First-principles data

ordered Ge0.5Sn0.5O (Imma) / DFT (PBE) / theoretical band gap 0.85 eV
C54 TiSi2 (Fddd), +1% biaxial strain in the (001) plane / WC / theoretical band gap 0.00 eV; vs experimental value: unstrained TiSi2 (Fddd): band gap 0 eV (a metal, no gap)
ordered Ba0.5Ca0.5ZrO3 (P4/mmm) / HSE06@PBE / theoretical band gap 5.13 eV
AuLi2Cl3 (P-3m1) / DFT (PBE) / theoretical band gap 1.47 eV
InPdAu2 (P4/mmm), -3% biaxial strain parallel to (001), zero out-of-plane strain / rSCAN / theoretical band gap 0.00 eV
Ca2AlTaO6 (P4/mmm), on the lattice of Pb2AlTaO6 / DFT (LDA) / theoretical band gap 1.78 eV
t-hafnia, biaxial ε∥ = +0.5%, (001) plane / HSE06@PBE / theoretical band gap 6.46 eV; vs experimental value: unstrained HfO2 (amorphous): band gap 5.7 eV (electron energy loss spectroscopy)
HfSiS (P4/nmm), cell parameters taken from HfSiSe / DFT (LDA) / theoretical band gap 0.00 eV; vs experimental value: unstrained HfSiS (PbFCl-type tetragonal, P4/nmm): band gap 0 eV (metallic, no gap)
ordered GeS0.2Te0.8 (Cm) / DFT (PBEsol) / theoretical band gap 0.44 eV
ordered Sc0.4In0.2Al0.4N (R-3m) / DFT (r2SCAN) / theoretical band gap 1.30 eV
ordered InP0.375As0.25Sb0.375 (Pm), biaxial ε∥ = -3%, (100) plane / DFT (PBEsol) / theoretical band gap 0.00 eV
ordered W0.25Mo0.75O2 (P-6m2) / HSE06@PBE / theoretical band gap 1.27 eV
Ge5Si (P2/m) / hybrid DFT (HSE06) / theoretical band gap 0.83 eV
CoNb4P (P4/mcc) / MS2 / theoretical band gap 0.00 eV
chromium trioxide (Ama2), +1.6% biaxial strain parallel to (010), zero out-of-plane strain / PBE+D3(BJ) / theoretical band gap 1.99 eV; vs experimental value: unstrained CrO3 (Ama2): band gap 2.0 eV
Ga3PAsBi (Imm2) / DFT (PBE) / theoretical band gap 0.00 eV